Calculated properties

cubic double perovskite Sr2AlNbO6 was studied in DFT (PBE), where its cell volume per atom equals 12 Å³/atom.
Within PET-MAD (a learned potential that was trained on r2SCAN), at its own relaxed structure and not DFT's, CaB4O7 in P21/c is found to have a cell volume per atom of 10 Å³/atom.
jadarite (NaLiHSiB3O8) was studied in RPBE, where its cell volume per atom equals 11 Å³/atom. When it is measured, the volume is 9.90 Å³/atom (298 K, diffraction).
InGaO3 II was studied in LAK, where its cell volume per atom equals 12 Å³/atom. Experimentally, InGaO3 (P63/mmc) has a volume of 11.42 Å³/atom (diffraction).
CsSc(SeO3)2 in Pnma was studied in MS2, where its cell volume per atom equals 18 Å³/atom. In the lab, it shows a volume of 17.12 Å³/atom (298 K, diffraction).
monoclinic BaIn2O4 in P2_1/c was studied in DFT (r2SCAN), where its cell volume per atom equals 15 Å³/atom. When it is measured, the volume is 14.68 Å³/atom (diffraction).
Within DFT (r2SCAN), lacunar spinel GaV4Se8 in F-43m is found to have a cell volume per atom of 20 Å³/atom. In the lab, GaV4Se8 (F-43m) shows a volume of 20.02 Å³/atom (diffraction).
Within rev-vdW-DF2, alpha-Ti in P63/mmc is found to have a cell volume per atom of 17 Å³/atom. In the lab, it shows a volume of 17.66 Å³/atom (diffraction).
Within revPBE, cubic Laves phase ScCo2 is found to have a cell volume per atom of 14 Å³/atom. In experiments on it, the volume is 13.63 Å³/atom (diffraction).
SbO2 in Pna21 was studied in rVV10, where its cell volume per atom equals 14 Å³/atom. Experimentally, SbO2 (Pna21) has a volume of 12.90 Å³/atom (diffraction).
Within r2SCAN+rVV10, YAlO3 perovskite is found to have a cell volume per atom of 10 Å³/atom. Experimentally, YAlO3 (P63/mmc) has a volume of 12.34 Å³/atom (diffraction).
akimotoite (MgSiO3) was studied in AM05, where its cell volume per atom equals 9 Å³/atom. As measured, MgSiO3 (R-3) has a volume of 8.75 Å³/atom (diffraction).
trigonal CaZn2P2 in P-3m1 was studied in DFT (LDA), where its cell volume per atom equals 18 Å³/atom. In experiments on it, the volume is 19.31 Å³/atom (diffraction).
rhombohedral LaIr3 in R-3m was studied in SCAN, where its cell volume per atom equals 18 Å³/atom.
Within r2SCAN0, triclinic CuWO4 in P-1 is found to have a cell volume per atom of 11 Å³/atom. Measurements on CuWO4 (P-1) find a volume of 11.02 Å³/atom (diffraction).
scheelite-type CaMoO4 in I4_1/a was studied in hybrid DFT (HSE06), where its cell volume per atom equals 13 Å³/atom. Measurements on CaMoO4 (I41/a) find a volume of 12.98 Å³/atom (diffraction).
Within optB88-vdW, half-Heusler MnNiSb in F-43m is found to have a cell volume per atom of 17 Å³/atom. Experimentally, it has a volume of 17.16 Å³/atom (diffraction).
Within r2SCAN+D4, alpha-Sb5O7I is found to have a cell volume per atom of 19 Å³/atom. Experimentally, Sb5O7I (P21/c) has a volume of 19.20 Å³/atom (diffraction).
Within revPBE+D3, barringerite (Fe2P) is found to have a cell volume per atom of 11 Å³/atom. Experiment gives Fe2P (P-62m) a volume of 10.77 Å³/atom (diffraction).
cubic perovskite RbCoF3 was studied in PBE+U, where its cell volume per atom equals 15 Å³/atom.
Within DFT (r2SCAN), CaCu5-type LaNi5 is found to have a cell volume per atom of 14 Å³/atom. In the lab, it shows a volume of 14.42 Å³/atom (diffraction).
langbeinite Tl2Cd2(SO4)3 was studied in MS2, where its cell volume per atom equals 15 Å³/atom. As measured, it has a volume of 14.89 Å³/atom (295 K, diffraction).
Within DFT (PBE), Sr2SnS3F2 in Pnma is found to have a cell volume per atom of 22 Å³/atom. As measured, Sr2SnS3F2 (Pnma) has a volume of 20.79 Å³/atom (diffraction).
monoclinic CrS in C2/c was studied in r2SCAN+D3 (remark: D3 may have made this false), where its cell volume per atom equals 16 Å³/atom. Measurements on CrS (P63/mmc) find a volume of 14.81 Å³/atom (diffraction).
Within DFT (LDA), CaGeO3 perovskite in Pnma is found to have a cell volume per atom of 10 Å³/atom. Experiment gives it a volume of 10.32 Å³/atom (diffraction).
RTA (RbTiO(AsO4)) was studied in hybrid DFT (HSE06), where its cell volume per atom equals 15 Å³/atom. In the lab, RbTiO(AsO4) (Pna21) shows a volume of 14.89 Å³/atom (295 K, diffraction).
Within vdW-DF3-opt2, skutterudite PrRu4P12 is found to have a cell volume per atom of 16 Å³/atom.
Within rVV10, SrMn2As2 in P-3m1 is found to have a cell volume per atom of 23 Å³/atom.
BiCuOSe in P4/nmm was studied in r2SCAN+D3, where its cell volume per atom equals 17 Å³/atom.
livingstonite (HgSb4S8) was studied in BLYP (remark: it relaxed far from the starting structure), where its cell volume per atom equals 35 Å³/atom. Experiment gives it a volume of 24.23 Å³/atom (diffraction).
Within DFT (r2SCAN), beta-Bi2Mo2O9 is found to have a cell volume per atom of 15 Å³/atom. Experimentally, it has a volume of 14.81 Å³/atom (diffraction).
Within r2SCAN-L, orthorhombic Cu2MgSiS4 in Pmn2_1 is found to have a cell volume per atom of 19 Å³/atom. In the lab, it shows a volume of 18.83 Å³/atom (293 K, diffraction).